First-principles data

Formula  Space group  System  Method  Remark  Theoretical lowest direct band-gap energy E_dir [eV]  experiment
rutile hafnia  -  -  HSE06@PBE  -  5.735  HfO2 (monoclinic, P21/c): smallest direct gap 5.61 eV (powder, 300 K, diffuse reflectance)
In2Al3P2As3  #8  -  HSE06@PBE  -  1.789  -
MoSTe  #160  -  HSE06@PBE  -  2.047  -
CdHg2Te3  #44  -  mBJ  -  0.564  -
K2Sn2Si2O7  #164  -  DFT-LDA  -  3.108  -
In3Al2P5  #119  +2% isotropic strain within the (001) plane  HSE03  -  1.814  In3Al2P5 (alloy, P63mc): band gap 2.23 eV (nanostructure, 300 K, photoluminescence)
GeSb2S4  #160  at p = 6 GPa  GW (G0W0@PBEsol)  doubtful: the step to a band edge, which was taken from another method's bands, may not hold here  0.260  -
PbHgTe2  #156  -  HSE06@PBE  -  1.097  -